In4NP2Sb (P3m1); HSE06; formation energy: 0.02 eV atom⁻¹
ScZnAlO$_{4}$ (Imma); PBEsol (remark: doubtful); directionally averaged hole effective mass (harmonic mean): 1.195 m0
Ta$_{2}$Si$_{3}$C$_{5}$ (P3m1), -0.75% uniaxial strain along [0001]; HSE06; electronic DOS in a window of about ±0.2 eV centered on the Fermi energy: 0.237 states/eV per atom; E$_{strain}$: 0.760 meV atom⁻¹; uniaxial tensile stress (negative in compression): -2.795 GPa
InPOS$_{3}$ (P1), on the lattice of GaPOS3; HSE06; calculated minimum direct band gap: 3.876 eV
SrNiSiN (P4/nmm), on the lattice of SrNiGeN; HSE06; calculated bandgap energy: 0.00 eV
ScInN$_{2}$ (R$\bar{3}$m), at 4 GPa; PBEsol; ΔV/V: -1.934 %
Mn$_{2}$PtGe (P4/mmm), -3.6% uniaxial strain along [100]; HSE06; electronic DOS in a window of about ±0.2 eV centered on the Fermi energy: 0.319 states/eV per atom; spin polarisation of the electronic states near the Fermi level: -8.47 %; maximum spin magnetic moment on a single atom: 4.338 μB; E$_{strain}$: 6.679 meV atom⁻¹; uniaxial tensile stress (negative in compression): -3.417 GPa
Ti2Sn3S7Se3 (P3m1); PET-OMAD-S+D3(BJ) (machine-learned potential); C$_{44}$: 18.10 GPa; isotropic Poisson ratio (VRH): 0.243
AuRhSe2 (R-3m); PBEsol (remark: without LO-TO splitting); highest phonon wavenumber at q = 0 (without LO–TO splitting): 289 cm^-1
Sr$_{6}$SnPbNF (F$\bar{4}$3m); r²SCAN; cell volume per atom: 28.6 A^3/atom
LaPtGe$_{3}$ (I4mm), +3% uniaxial strain along [001], other dimensions held; PBEsol; electronic DOS in a window of about ±0.2 eV centered on the Fermi energy: 0.271 states/eV per atom; E$_{strain}$: 8.500 meV atom⁻¹; uniaxial tensile stress (negative in compression): 4.373 GPa
AgCu (Pm$\bar{3}$m), on the lattice of PdCu; HSE06 (remark: without LO-TO splitting); highest phonon wavenumber at q = 0 (without LO–TO splitting): 221 cm^-1
O3-NaCoO2 (R-3m), -2% biaxial strain in the (0001) plane; PBEsol (remark: doubtful); lattice strain Δd/d$_{0}$ of the (0001) planes: 1.494 %
Mg2ScNbO6 (R3); r2SCAN+D3(BJ); electron effective mass: 2.18 m0
rhombohedral ZnIn$_{2}$S$_{4}$; r2SCAN+D3(BJ) (remark: without LO-TO splitting); highest phonon wavenumber at q = 0 (without LO–TO splitting): 373 cm^-1
BeZn$_{3}$Se$_{3}$Te (P3m1); r²SCAN; cell volume per atom: 22.8 A^3/atom
SrTaN2 (R-3m); SG4; formation energy: -1.09 eV atom⁻¹
CdScGaSe$_{2}$Te$_{2}$ (C2); PBEsol; minimum optical phonon frequency ω$_{min}$ at the Γ point (imaginary modes negative): 37.75 cm^-1; average high-frequency dielectric constant: 7.970; directionally averaged long-wavelength refractive index: 2.823
Ba3SrAu4Sn2 (C2); SevenNet-l3i5 (machine-learned potential); polycrystalline shear wave velocity: 1.161 km s⁻¹; elastic Debye temperature θ$_{D}$: 123.5 K
CdHgS$_{2}$ (P$\bar{4}$m2), at 2 GPa; LDA (VWN) (remark: doubtful: the gap is so narrow that the bands may be crossed or inverted); calculated minimum direct band gap: 0.045 eV
Mg2Zn5O7 (R3m); HSE06; calculated minimum direct band gap: 2.792 eV
ZnO (F$\bar{4}$3m), -2.4% uniaxial strain along [110], other dimensions held; r²SCAN (remark: without LO-TO splitting); highest phonon wavenumber at q = 0 (without LO–TO splitting): 414 cm^-1; vs lab value: ZnO (P63mc): highest zone-centre phonon = 552 cm⁻¹ (the silent B1 mode, at 10 K, by inelastic neutron scattering, on a single crystal)
Nb4MoSi (Cmmm); HSE06; cell volume per atom: 16.6 A^3/atom
Ti$_{3}$CN$_{2}$ (Cm); HSE06; electronic DOS in a window of about ±0.2 eV centered on the Fermi energy: 0.434 states/eV per atom
Pd$_{8}$TeS (P$\bar{4}$); LDA; electronic DOS in a window of about ±0.2 eV centered on the Fermi energy: 0.489 states/eV per atom
YCrSi (P4/nmm); r²SCAN (remark: not the ground state; doubtful; without LO-TO splitting); highest phonon wavenumber at q = 0 (without LO–TO splitting): 387 cm^-1
NbAl (Cm); r²SCAN; avg. 1NN shell distance (Nb site): 2.927 Å
TlIrTe$_{2}$ (P$\bar{3}$m1); r²SCAN; calculated bandgap energy: 0.00 eV
Hg$_{6}$MgS$_{2}$Se$_{5}$ (R3m); MACE-MPA-0+D3(BJ) (machine-learned potential); formation energy: -0.34 eV atom⁻¹
Rb4SSe (P4/mmm); PBEsol; G$_{H}$: 7.50 GPa; VRH Young's modulus: 19.54 GPa; C$_{11}$: 26.00 GPa; C$_{12}$: 12.98 GPa; C$_{13}$: 10.27 GPa
CrPdNi$_{4}$ (F$\bar{4}$3m); r²SCAN (remark: not the ground state); formation energy: 0.08 eV atom⁻¹
RhAlCu$_{6}$ (P4/mmm); GAM; formation energy: -0.09 eV atom⁻¹